crystal & symmetry & system & theory & remark & result & measured \\
\hline
AgSbS & Pnma & - & DFT-HSE06 & - & elastic modulus 38.7 GPa; rigidity modulus 14 GPa; bulk modulus (K) 42 GPa & - \\
KFeAlH$_6$ & Imma & - & DFT-r2SCAN & the crystal is unstable & average H$_2$ desorption energy for complete release 0.24 eV per molecule & - \\
fct FePt & - & - & DFT-r2SCAN & - & E$_{form}$ -0.34 eV/atom & formation enthalpy = -45.9 kJ/mol (give or take 0.02) \\
ordered W$_{0.5}$Mo$_{0.5}$O$_2$ & P2$_1$ & - & HSEsol & - & volume per atom 10.7 Å³/atom & - \\
NaNbS$_2$ & P6$_3$/mmc & - & the RPA on a reaction (on r2SCAN's orbitals) & - & RPA reaction energy for release of solid S 2.48 eV per S atom & - \\
SnTaS$_2$ & P6$_3$/mmc & - & r2SCAN+rVV10 & - & theoretical density 7.29 g/cc; decomposition energy (negative if stable) -19 meV atom⁻¹; crystal binding energy relative to isolated atoms 5.46 eV/atom; density of states at the Fermi level 0.24 per eV per atom & density = 7.31 g/cm³ (density from cell, neutron powder diffraction) \\
AgAsO$_3$ & C2/m & - & DFT-r2SCAN & - & volume per atom 12.2 Å³/atom & AgAsO3 (Pca21): volume = 13.57 Å³/atom (diffraction) \\
K2PtCl6-type K$_2$SiH$_6$(111) surface & - & - & DFT-r2SCAN & - & IP 4.02 eV & - \\
Y2Zr8O19 & P-4m2 & - & DD-RSH-CAM with spin-orbit coupling & - & computed band gap 4.53 eV & Zr0.8Y0.2O1.9 (alloy, Fm-3m): optical gap = 6.0 eV (direct allowed transition fit; aerosol-assisted CVD film, Tauc plot) \\
TlGaO3 & Pnma & no spin & r2SCAN+U & - & theoretical density 9.65 g/cc & - \\
CrTe3 & P21/c & - & DFT-r2SCAN & - & rigidity modulus 12 GPa; elastic modulus 29 GPa & - \\
LiSrAs & Pnma & - & diffusion Monte Carlo on cohesion (with LDA's fixed nodes, against r2SCAN) & - & DMC correction to E$_{coh}$ -0.07 eV/atom & - \\
Mn$_5$Ti(PO$_4$)$_6$ & P1 & - & r2SCAN+U & - & rigidity modulus 55 GPa; elastic modulus 144 GPa & - \\
Fe3Al2Ge & P63/mmc & - & DFT-r2SCAN & - & net magnetic moment μ 0.00 Bohr magnetons per atom & - \\
CdBe$_4$Te$_5$ & I-4m2 & - & r2SCAN+rVV10 & - & rigidity modulus 32 GPa; elastic modulus 81 GPa & - \\
VCoIr & P6$_3$/mmc & - & DFT-r2SCAN & - & net magnetic moment μ 0.00 Bohr magnetons per atom & - \\
Sr$_3$P$_4$ & Fdd2 & - & the RPA on formation and cohesion (on r2SCAN's orbitals) & - & atomisation energy per atom within the random phase approximation (RPA) 3.67 eV/atom; compound formation energy from RPA total energies -1.10 eV/atom & - \\
SrNb$_2$O$_4$ & Pbcm & - & DFT-r2SCAN & - & bulk modulus 160 GPa & - \\
Co$_3$(C$_2$O$_4$)(SeO$_3$)$_2$ & C2/m & - & r2SCAN+U & - & net magnetic moment μ 0.00 Bohr magnetons per atom & - \\
Ti$_2$C & Fd-3m & - & DFT-r2SCAN & - & theoretical density 4.47 g/cc; decomposition energy (negative if stable) 5 meV atom⁻¹; crystal binding energy relative to isolated atoms 6.41 eV/atom; density of states at the Fermi level 0.38 per eV per atom & - \\
SrZr(BO$_3$)$_2$ & R-3 & compare: mixture & BEEF-vdW & - & BEEF-vdW formation energy -2.971 eV/atom; BEEF-vdW ensemble standard deviation of the formation energy 0.268 eV/atom; ensemble spread of the energy of decomposition into competing phases 32 meV atom⁻¹; fraction of the ensemble in which it is lower in energy than the mixture of competing phases 92 % & - \\
TiVO$_4$ & C222$_1$ & - & r2SCANh & - & volume per atom 11.1 Å³/atom & - \\
Hf$_2$Mn & Fd-3m & - & DFT-r2SCAN & - & theoretical density 11.96 g/cc; decomposition energy (negative if stable) 35 meV atom⁻¹; crystal binding energy relative to isolated atoms 5.42 eV/atom; density of states at the Fermi level 0.71 per eV per atom & - \\
BaAg$_2$O$_2$ & P-3m1 & - & DFT-HSE06 & - & computed band gap 1.19 eV & - \\